* Cu2OSe (P-4m2), (001)-plane biaxial strain: -0.8%: PET-OMat-S (machine-learned potential) V/N 15.2 Å³/atom
* rutile SnO2 (P42/mnm): DFT-PBEsol V/N 12.2 Å³/atom [experimental value: volume = 11.91 Å³/atom (diffraction)]
* Ga6P5As (P-4m2), uniaxial [100] strain of -1%: DFT-PBEsol V/N 20.4 Å³/atom
* SnMo3SeTe7 (P3m1): rev-vdW-DF2 V/N 25.7 Å³/atom